Calculated properties

MACE-MPA-0+D3(BJ) (machine-learned potential) gives monoclinic K₂LuGaO₄ in No. 10 a Voigt–Reuss–Hill shear modulus of 52.72 GPa, a Young's modulus (Voigt–Reuss–Hill average) of 134.0 GPa, a ν_VRH of 0.271, an aggregate compressional wave velocity V_P of 5.357 km s⁻¹, an isotropic aggregate V_S of 3.004 km s⁻¹ and a Debye temperature from elastic constants of 415.5 K.
PET-OMAD-S (machine-learned potential) predicts that tetragonal B₂NP in No. 115 has a Voigt–Reuss–Hill shear modulus of 187.8 GPa, a Young's modulus (Voigt–Reuss–Hill average) of 440.1 GPa, a second-order elastic constant C11 of 438.7 GPa, a second-order elastic constant C12 of 61.16 GPa, a second-order elastic constant C13 of 134.3 GPa and a second-order elastic constant C33 of 491.1 GPa.
PBEsol predicts that cubic Sr₂ScNbO₆ in No. 225 has a Voigt–Reuss–Hill shear modulus of 97.09 GPa, a Young's modulus (Voigt–Reuss–Hill average) of 243.2 GPa, a second-order elastic constant C11 of 328.5 GPa, a second-order elastic constant C12 of 81.53 GPa and a second-order elastic constant C44 of 82.62 GPa.
PBEsol predicts that CaB2GeO6 in R-3 has a Voigt–Reuss–Hill shear modulus of 71.05 GPa, a Young's modulus (Voigt–Reuss–Hill average) of 181.8 GPa, a second-order elastic constant C11 of 322.6 GPa, a second-order elastic constant C12 of 96.28 GPa and a second-order elastic constant C13 of 80.00 GPa.
PET-OMAD-S (machine-learned potential) predicts that tetragonal NaCaBN₂ in No. 119 has a Voigt–Reuss–Hill shear modulus of 11.36 GPa, a Young's modulus (Voigt–Reuss–Hill average) of 31.89 GPa, a second-order elastic constant C11 of 80.55 GPa, a second-order elastic constant C12 of 51.25 GPa, a second-order elastic constant C13 of 39.02 GPa and a second-order elastic constant C33 of 78.16 GPa.
rigid-ion Morse (force field) gives Sr3SiO5 in P-43m a Voigt–Reuss–Hill shear modulus of 31.51 GPa, a Young's modulus (Voigt–Reuss–Hill average) of 82.46 GPa, a second-order elastic constant C11 of 97.67 GPa, a second-order elastic constant C12 of 58.84 GPa, a second-order elastic constant C44 of 43.59 GPa and a ν_VRH of 0.308.
LDA predicts that tetragonal MgCdHg₂Se₄ in No. 121 has a Voigt–Reuss–Hill shear modulus of 11.67 GPa, a Young's modulus (Voigt–Reuss–Hill average) of 32.79 GPa, a second-order elastic constant C11 of 67.64 GPa, a second-order elastic constant C12 of 56.00 GPa and a second-order elastic constant C13 of 52.55 GPa.
PET-OMat-S (machine-learned potential) predicts that tetragonal MgMnSn in No. 129 has a Voigt–Reuss–Hill shear modulus of 18.43 GPa, a Young's modulus (Voigt–Reuss–Hill average) of 47.59 GPa, a second-order elastic constant C11 of 65.31 GPa, a second-order elastic constant C12 of 15.73 GPa, a second-order elastic constant C13 of 23.25 GPa and a second-order elastic constant C33 of 94.09 GPa.
PET-OMat-S (machine-learned potential) predicts that tetragonal ZrTaNb in No. 107 has a Voigt–Reuss–Hill shear modulus of 28.84 GPa, a Young's modulus (Voigt–Reuss–Hill average) of 80.38 GPa, a second-order elastic constant C11 of 186.6 GPa, a second-order elastic constant C12 of 90.14 GPa, a second-order elastic constant C13 of 98.32 GPa and a second-order elastic constant C33 of 187.8 GPa.
MACE-MPA-0 (machine-learned potential) gives hexagonal MgScRu in No. 189 a Voigt–Reuss–Hill shear modulus of 32.41 GPa, a Young's modulus (Voigt–Reuss–Hill average) of 88.00 GPa, a second-order elastic constant C11 of 148.0 GPa, a second-order elastic constant C12 of 106.8 GPa, a second-order elastic constant C13 of 75.83 GPa and a second-order elastic constant C33 of 126.8 GPa.
MACE-MPA-0 (machine-learned potential) predicts that CaMgAu2Si in I-4m2 has a Voigt–Reuss–Hill shear modulus of 19.13 GPa, a Young's modulus (Voigt–Reuss–Hill average) of 52.33 GPa, a second-order elastic constant C11 of 78.92 GPa, a second-order elastic constant C12 of 54.72 GPa, a second-order elastic constant C13 of 58.00 GPa and a second-order elastic constant C33 of 100.9 GPa.
PBEsol predicts that orthorhombic La₂TeSeHF in No. 44 has a Voigt–Reuss–Hill shear modulus of 45.17 GPa, a Young's modulus (Voigt–Reuss–Hill average) of 113.3 GPa, a highest Γ-point phonon frequency of the simulation cell of 966.9 cm⁻¹, a mixing enthalpy with respect to P6̄m2 La₂TeSeH₂ and P6̄m2 La₂TeSeF₂ of 5.324 meV/atom, a ν_VRH of 0.254 and an aggregate compressional wave velocity V_P of 4.575 km s⁻¹.
MACE-MPA-0 (machine-learned potential) predicts that Sr2LaNbO6 in C2/m has a Voigt–Reuss–Hill shear modulus of 43.26 GPa, a Young's modulus (Voigt–Reuss–Hill average) of 115.9 GPa, a highest Γ-point phonon frequency of the simulation cell of 714.5 cm⁻¹, a ν_VRH of 0.340, an aggregate compressional wave velocity V_P of 5.775 km s⁻¹ and an isotropic aggregate V_S of 2.843 km s⁻¹.
PET-OMat-S (machine-learned potential) predicts that tetragonal Rb₂PBr₅ in No. 107 has a Voigt–Reuss–Hill shear modulus of 4.83 GPa, a Young's modulus (Voigt–Reuss–Hill average) of 12.29 GPa, a second-order elastic constant C11 of 15.53 GPa, a second-order elastic constant C12 of 4.93 GPa, a second-order elastic constant C13 of 6.31 GPa and a second-order elastic constant C33 of 14.94 GPa.
MACE-MPA-0 (machine-learned potential) gives rhombohedral SrMgTl₂Cl₆ in No. 148 a Voigt–Reuss–Hill shear modulus of 8.86 GPa, a Young's modulus (Voigt–Reuss–Hill average) of 23.47 GPa, a second-order elastic constant C11 of 35.27 GPa, a second-order elastic constant C12 of 18.53 GPa, a second-order elastic constant C13 of 15.65 GPa and a second-order elastic constant C33 of 31.58 GPa.
rigid-ion Morse (force field) gives ZnSnO3 in R32 a Voigt–Reuss–Hill shear modulus of 75.63 GPa, a Young's modulus (Voigt–Reuss–Hill average) of 196.0 GPa, a second-order elastic constant C11 of 268.8 GPa, a second-order elastic constant C12 of 112.8 GPa, a second-order elastic constant C13 of 97.70 GPa and a second-order elastic constant C33 of 285.9 GPa.
PBEsol predicts that rhombohedral Rb₃ScBr₆ in No. 148 has a Voigt–Reuss–Hill shear modulus of 3.84 GPa, a Young's modulus (Voigt–Reuss–Hill average) of 10.46 GPa, a second-order elastic constant C11 of 23.51 GPa, a second-order elastic constant C12 of 12.77 GPa and a second-order elastic constant C13 of 7.98 GPa.
PBEsol gives rhombohedral MgCd₂ZnO₄ in No. 160 a Voigt–Reuss–Hill shear modulus of 22.96 GPa, a Young's modulus (Voigt–Reuss–Hill average) of 64.49 GPa, a second-order elastic constant C11 of 145.9 GPa, a second-order elastic constant C12 of 85.88 GPa, a second-order elastic constant C13 of 88.52 GPa and a second-order elastic constant C33 of 210.1 GPa.
MACE-MPA-0 (machine-learned potential) gives MgZn5S2Te4 in P3m1 a Voigt–Reuss–Hill shear modulus of 18.18 GPa, a Young's modulus (Voigt–Reuss–Hill average) of 47.94 GPa, a second-order elastic constant C11 of 69.96 GPa, a second-order elastic constant C12 of 31.64 GPa, a second-order elastic constant C13 of 25.44 GPa and a second-order elastic constant C33 of 92.56 GPa.
When Ga2O3 (C2/m) is measured, the shear modulus is 79.9 GPa (single crystal, resonant ultrasound spectroscopy), the Young's modulus is 261 GPa (β, single crystal, nanomechanical resonators) and the Poisson's ratio is 0.31 (single crystal, resonant ultrasound spectroscopy). PBEsol predicts that monoclinic Ga₂O₃ has a Voigt–Reuss–Hill shear modulus of 72.68 GPa, a Young's modulus (Voigt–Reuss–Hill average) of 190.7 GPa, a ν_VRH of 0.312, an aggregate compressional wave velocity V_P of 6.726 km s⁻¹ and an isotropic aggregate V_S of 3.514 km s⁻¹.
rVV10 gives InBiSb2Se2Te4 in Pm a Voigt–Reuss–Hill shear modulus of 13.54 GPa, a Young's modulus (Voigt–Reuss–Hill average) of 36.12 GPa and a ν_VRH of 0.334.
MACE-MPA-0 (machine-learned potential) predicts that rhombohedral Sc₂Au₃In₂ in No. 166 has a Voigt–Reuss–Hill shear modulus of 16.88 GPa, a Young's modulus (Voigt–Reuss–Hill average) of 46.91 GPa, a second-order elastic constant C11 of 111.1 GPa, a second-order elastic constant C12 of 66.20 GPa, a second-order elastic constant C13 of 51.10 GPa and a second-order elastic constant C33 of 86.55 GPa.
PBEsol predicts that SrMg4S2O3 in Cm has a Voigt–Reuss–Hill shear modulus of 22.92 GPa, a Young's modulus (Voigt–Reuss–Hill average) of 62.05 GPa, a highest Γ-point phonon frequency of the simulation cell of 558.6 cm⁻¹, a ν_VRH of 0.354, an aggregate compressional wave velocity V_P of 5.709 km s⁻¹ and an isotropic aggregate V_S of 2.716 km s⁻¹.
PET-MAD-S 1.6+D3(BJ) (machine-learned potential) gives rhombohedral Cs₂SeN₂ in No. 166 a Voigt–Reuss–Hill shear modulus of 9.37 GPa, a Young's modulus (Voigt–Reuss–Hill average) of 23.27 GPa, a second-order elastic constant C11 of 28.04 GPa, a second-order elastic constant C12 of 9.35 GPa, a second-order elastic constant C13 of 5.64 GPa and a second-order elastic constant C33 of 38.69 GPa.
SevenNet-l3i5 (machine-learned potential) gives Rb2LaBiS4 in P2/m a Voigt–Reuss–Hill shear modulus of 19.36 GPa, a Young's modulus (Voigt–Reuss–Hill average) of 49.43 GPa, a ν_VRH of 0.276, an aggregate compressional wave velocity V_P of 3.756 km s⁻¹, an isotropic aggregate V_S of 2.088 km s⁻¹ and a Debye temperature from elastic constants of 222.2 K.
PBEsol predicts that K2GaO2F in P-3m1 has a Voigt–Reuss–Hill shear modulus of 38.32 GPa, a Young's modulus (Voigt–Reuss–Hill average) of 100.4 GPa, a second-order elastic constant C11 of 129.7 GPa, a second-order elastic constant C12 of 80.33 GPa and a second-order elastic constant C13 of 46.24 GPa.
MACE-MPA-0 (machine-learned potential) gives TiAg3Te4 in P-43m a Voigt–Reuss–Hill shear modulus of 5.95 GPa, a Young's modulus (Voigt–Reuss–Hill average) of 14.93 GPa, a second-order elastic constant C11 of 16.23 GPa, a second-order elastic constant C12 of 7.08 GPa, a second-order elastic constant C44 of 7.10 GPa and a ν_VRH of 0.254.
PET-MAD-S 1.6 (machine-learned potential) gives CdHgZn6Te8 in P3m1 a Voigt–Reuss–Hill shear modulus of 20.47 GPa, a Young's modulus (Voigt–Reuss–Hill average) of 53.20 GPa, a second-order elastic constant C11 of 72.41 GPa, a second-order elastic constant C12 of 31.81 GPa, a second-order elastic constant C13 of 25.72 GPa and a second-order elastic constant C33 of 87.83 GPa.
rVV10 predicts that AuAsSe4 in P-1 has a Voigt–Reuss–Hill shear modulus of 7.99 GPa, a Young's modulus (Voigt–Reuss–Hill average) of 21.12 GPa, a highest Γ-point phonon frequency of the simulation cell of 278.0 cm⁻¹ and a ν_VRH of 0.321.
PET-OMat-S (machine-learned potential) gives tetragonal ZnHfN₂ in No. 122 a Voigt–Reuss–Hill shear modulus of 46.55 GPa, a Young's modulus (Voigt–Reuss–Hill average) of 125.5 GPa, a relative total energy (P3m1 phase taken as zero) of 78.34 meV/atom, a ν_VRH of 0.347, an aggregate compressional wave velocity V_P of 4.926 km s⁻¹ and an isotropic aggregate V_S of 2.382 km s⁻¹.
PET-OMAD-S (machine-learned potential) gives triclinic MgCdSi₂SbAs₃ in No. 1 a Voigt–Reuss–Hill shear modulus of 24.56 GPa, a Young's modulus (Voigt–Reuss–Hill average) of 64.53 GPa, a highest Γ-point phonon frequency of the simulation cell of 373.0 cm⁻¹, a mixing enthalpy with respect to I4̄ MgCdSi₂As₄ and I4̄ MgCdSi₂Sb₄ of 10.52 meV/atom, a ν_VRH of 0.314 and an aggregate compressional wave velocity V_P of 4.491 km s⁻¹.
PET-MAD-S 1.6+D3(BJ) (machine-learned potential) gives rhombohedral RbRhO₂ in No. 166 a Voigt–Reuss–Hill shear modulus of 72.10 GPa, a Young's modulus (Voigt–Reuss–Hill average) of 183.2 GPa, a second-order elastic constant C11 of 266.8 GPa, a second-order elastic constant C12 of 85.27 GPa, a second-order elastic constant C13 of 74.21 GPa and a second-order elastic constant C33 of 208.2 GPa.